Calculated properties

Experimentally, unstrained SiC (3C, F-43m) has a smallest direct gap of 6.0 eV (298 K). At the GW (G0W0@PBE) level, 3C-carborundum in F$\bar{4}$3m (+1% biaxial strain parallel to (111)) shows a calculated E$_g$ (direct) of 5.512 eV. According to GGA-PBEsol, ZrVWC$_2$ in R3m has a product of resistivity and electron mean free path along the c direction of 15.11 10⁻¹⁶ Ω m². According to PBEsol+D3(BJ), MgZnO2 in R-3m (-1% uniaxial strain along [0001]) has an E$_{strain}$ of 0.896 meV atom⁻¹ and a uniaxial tensile stress (negative in compression) of -3.015 GPa. According to SevenNet-0 (machine-learned potential), AlSn in Pm$\bar{3}$m has a formation energy of 0.15 eV/atom. According to PET-MAD-S 1.6 (machine-learned potential), TaPbS2 in P63/mmc (-1.6% biaxial strain in the (0001) plane) has a cell volume per atom of 21.4 A^3/atom. According to r2SCAN+rVV10, Li2H2OSe in Pm has an electron effective mass m* of 0.39 m0. According to optB88-vdW, Nb$_2$Pt$_3$SSe$_9$ in P3m1 (at the lattice parameters of V$_2$Pt$_3$SSe$_9$) has an average DOS within approximately ±0.4 eV of the Fermi level of 0.429 states/eV per atom. At the SevenNet-l3i5 (machine-learned potential) level, In$_4$HfZrSi$_2$O$_{14}$ in Cm shows a formation energy of -2.35 eV/atom. According to GGA-PBE, Cu$_2$InAlO$_4$ in Imm2 ((100)-plane biaxial strain: +1%, cell clamped out of plane) has an electron effective mass m* of 0.51 m0. According to GGA-PBEsol, GeSn$_8$C in Imm2 has a cell volume per atom of 29.7 A^3/atom. In experiments on FeSe (P4/nmm), the volume is 19.66 Å³/atom (295 K, diffraction). According to rVV10, β-iron monoselenide in P4/nmm (remark: doubtful: the cells may be in different spin or electronic states, so their differences needn't come from the stated change) has a cell volume per atom of 18.8 A^3/atom. According to AM05, GaB$_5$P$_3$As$_3$ in P3m1 ([0001] axis strained by +1.5%, remaining dimensions unchanged) has a calculated E$_{gap}$ of 0.00 eV. According to PBE0, B$_6$N$_5$P in P$\bar{6}$m2 (at p = 8 GPa) has a calculated E$_{gap}$ of 0.80 eV. At the PBE+D3(BJ) level, CdI2-type hafnium(IV) selenide ([11$\bar{2}$0] axis strained uniaxially by -1%) (remark: without LO-TO splitting) shows an ω$_{max}$(Γ) of 222 cm^-1. Experiment gives CdCO3 (R-3c) a volume of 11.39 Å³/atom (diffraction). At the MACE-MPA-0 (machine-learned potential) level, calcite-type cadmium(II) carbonate shows a cell volume per atom of 12.0 A^3/atom. According to GGA-PBEsol, NaAu2 in Fd-3m (-1.5% biaxial strain in the (001) plane) has a N(E$_F$) of 0.240 states/eV per atom and a direction-averaged in-plane stress σ$_{ip}$ (positive for tension) of -1.655 GPa. At the GGA-PBEsol level, CdHgSSe in P3m1 (+1.6% uniaxial strain along [0001], other dimensions held) shows an avg. NN distance r$_{NN}$ of 2.578 Å, a minimum first-shell distance around Cd of 2.550 Å and a maximum distance from Cd to its first-shell neighbors of 2.631 Å. According to GGA-PBE, LaZnNO in P4/nmm has a calculated density of 6.510 g/cm³, an avg. NN distance r$_{NN}$ of 2.255 Å, a lattice constant a of 3.819 Å, a c of 8.195 Å and an average distance from the N site to its 4 nearest neighbors of 2.183 Å. At the PBEsol+U level, KGdIr2S6 in P4/mmm shows an average DOS within approximately ±0.2 eV of the Fermi level of 0.879 states/eV per atom and a spin polarization around the Fermi energy of -2.02 %. According to GGA-PBEsol, ordered Sn$_{0.25}$Si$_{0.25}$Ge$_{0.5}$ in I$\bar{4}$2d (-2% biaxial strain parallel to (001)) has a cell volume per atom of 24.0 A^3/atom. At the PET-OMat-S (machine-learned potential) level, LaLuO$_3$ (lanthanum lutetium oxide) in P3m1 (-1% biaxial strain parallel to (0001)) shows a cell volume per atom of 14.6 A^3/atom. At the GGA-PBE level, KLiNb$_2$O$_6$ in R3 ((0001)-plane biaxial strain: -3%, cell clamped out of plane) (remark: doubtful) shows an electron effective mass m* of 2.51 m0. At the DFT-LDA level, WReSe$_4$ in P$\bar{6}$m2 shows a net spin moment of 0.03 Bohr magnetons per atom. At the AM05 level, LuYSc$_2$O$_6$ in P4/mmm (remark: doubtful) shows an orientationally averaged effective hole mass (harmonic average) of 0.640 m0. According to PET-OMAD-S (machine-learned potential), Ti$_2$InC MAX phase (-1.5% biaxial strain parallel to (11$\bar{2}$0)) has a cell volume per atom of 14.3 A^3/atom. At the DFT-LDA level, rhombohedral Ba$_2$BiTaO$_6$ (remark: doubtful: it includes the strain energy of another functional's geometry) shows a formation energy of -3.00 eV/atom. According to GGA-PBEsol, Ta$_2$Zr$_3$MoC$_6$ in P3m1 has an average DOS within approximately ±0.4 eV of the Fermi level of 0.306 states/eV per atom. At the SevenNet-l3i5 (machine-learned potential) level, IrCoNi2Si8 in P2/m shows a lowest ω$_{opt}$(Γ) (< 0 if imaginary) of 59.01 cm^-1. At the RPBE level, TiSi (titanium monosilicide) in Cmmm (+2.25% biaxial strain parallel to (001)) shows a cell volume per atom of 15.3 A^3/atom. According to optB88-vdW, TiTe2 in P63/mmc (on the lattice of MoTe2) has a N(E$_F$) of 0.623 states/eV per atom. At the GGA-PBEsol level, Ca$_2$AgIn in Amm2 shows a calculated E$_{gap}$ of 0.00 eV. According to GGA-PBEsol, Hf$_2$TiNb$_4$N$_7$ in Imm2 has a cell volume per atom of 10.6 A^3/atom.